{"formula": "Zn7S6Se", "sg": "No. 44", "case": "under biaxial strain of -1.5% in the (001) plane", "xc": "HSE06 hybrid DFT", "computed energy band gap [eV]": 2.99}
{"formula": "Ga3NP2", "sg": "No. 156", "xc": "rSCAN", "computed energy band gap [eV]": 0.00}
{"formula": "GeO (germanium(II) oxide)", "case": "2D sheet", "xc": "HSE06 hybrid DFT", "computed energy band gap [eV]": 3.58}
{"formula": "W2SSe3", "sg": "No. 156", "case": "uniaxial [1-100] strain of +1%", "xc": "HSE06@PBE", "computed energy band gap [eV]": 1.21}
{"formula": "NbW3Se4Te4", "sg": "Pm", "case": "+4.5% shear strain between [010] and [100]", "xc": "PBE+D3(BJ)", "computed energy band gap [eV]": 0.00}
{"formula": "FeTeSe", "sg": "No. 31", "case": "uniaxial [010] strain of -0.75%", "xc": "B3LYP", "computed energy band gap [eV]": 1.84}
{"formula": "cubic BZO", "sg": "No. 221", "case": "relaxed from P4mm", "xc": "GW (G0W0@PBE)", "computed energy band gap [eV]": 4.61, "measured": "band gap 5.1 eV (powder, UV-vis diffuse reflectance)"}
{"formula": "Li2ScAlO4", "sg": "P-3m1", "xc": "HSE06 hybrid DFT", "computed energy band gap [eV]": 5.00}
{"formula": "Sr2CsAsI2", "sg": "No. 187", "xc": "DFT (PBEsol)", "computed energy band gap [eV]": 0.60}
{"formula": "TiMoRu3Co3", "sg": "P4mm", "case": "at 6 GPa", "xc": "TPSS", "computed energy band gap [eV]": 0.00}
{"formula": "AlInN2", "sg": "No. 156", "case": "under biaxial strain of +4.5% in the (0001) plane", "xc": "HSE06@PBE", "computed energy band gap [eV]": 1.79, "measured": "Al0.5In0.5N (alloy, wurtzite, P63mc): optical gap 2.56 eV (film, sputtered on sapphire, degenerate n-type 10^20-10^21 cm-3, Burstein-Moss shifted)"}
{"formula": "MoSeTe", "sg": "No. 186", "xc": "HSE03", "computed energy band gap [eV]": 1.01}
{"formula": "KTaO3 (potassium tantalum oxide)", "sg": "No. 221", "case": "uniaxial [110] strain of -1.5%", "xc": "GLLB-SC", "computed energy band gap [eV]": 4.41, "measured": "unstrained KTaO3 (perovskite, Pm-3m): band gap 3.5 eV (approximate)"}
{"formula": "ZnCdGe2O6", "sg": "No. 146", "xc": "HSE06@PBE", "computed energy band gap [eV]": 3.64}
{"formula": "Ga2ScBN4", "sg": "No. 6", "xc": "GLLB-SC", "computed energy band gap [eV]": 3.57}
{"formula": "AlIn3As4", "sg": "No. 8", "case": "under biaxial strain of -1% in the (001) plane", "xc": "mBJ", "computed energy band gap [eV]": 1.08}
{"formula": "CSiO4", "sg": "No. 164", "xc": "HSE06@PBE", "computed energy band gap [eV]": 3.72}
{"formula": "HfTi2Si2", "sg": "I4/mmm", "case": "on the lattice of HfNi2Si2", "xc": "DFT (PBEsol)", "computed energy band gap [eV]": 0.00}
{"formula": "Al8Co4Hf", "sg": "No. 139", "case": "(110)-plane biaxial strain: +4.5%, cell clamped out of plane", "xc": "DFT (PBEsol)", "computed energy band gap [eV]": 0.00}
{"formula": "AuIn3", "sg": "Immm", "xc": "DFT (PBEsol)", "computed energy band gap [eV]": 0.00}
{"formula": "hexagonal lanthanum(III) chloride", "sg": "No. 176", "xc": "HSE06 hybrid DFT", "computed energy band gap [eV]": 5.65, "measured": "band gap 7.0 eV"}
{"formula": "CdBeSi2P4", "sg": "No. 82", "case": "P = 4 GPa", "xc": "LAK", "computed energy band gap [eV]": 1.86}
{"formula": "MgPbSSe", "sg": "No. 123", "case": "at the lattice parameters of PbCdSSe", "xc": "DFT-LDA", "computed energy band gap [eV]": 0.00}
{"formula": "Cu3AsSe4", "sg": "I-42m", "case": "+3% uniaxial strain along [100], other dimensions held", "xc": "DFT (PBE)", "computed energy band gap [eV]": 0.00, "measured": "unstrained Cu3AsSe4 (I-42m): band gap 0.88 eV (298 K)"}
{"formula": "SnSi4C5", "sg": "No. 160", "case": "shear strain of +2.25% between the [1-100] and [0001] directions", "xc": "DFT (PBE)", "computed energy band gap [eV]": 1.01}
{"formula": "tetragonal magnesium hydride", "xc": "WC", "computed energy band gap [eV]": 3.43}
{"formula": "Hf2Si2SO7", "sg": "Cm", "xc": "DFT (PBE)", "computed energy band gap [eV]": 3.36}
{"formula": "SnHf2GeO8", "sg": "No. 65", "xc": "HSE06@PBE", "computed energy band gap [eV]": 3.80}
{"formula": "HfGeSi2O8", "sg": "No. 21", "xc": "HSE06@PBE", "computed energy band gap [eV]": 5.52}
{"formula": "SnSi2Ge3", "sg": "No. 44", "case": "uniaxial [010] strain of -1%", "xc": "HSE06 hybrid DFT", "computed energy band gap [eV]": 0.88}
{"formula": "SnBrI", "case": "sheet", "xc": "HSE06@PBE", "computed energy band gap [eV]": 2.87}
{"formula": "CdB2HfO6", "sg": "No. 148", "case": "P = 4.5 GPa", "xc": "DFT (PBEsol)", "computed energy band gap [eV]": 4.09}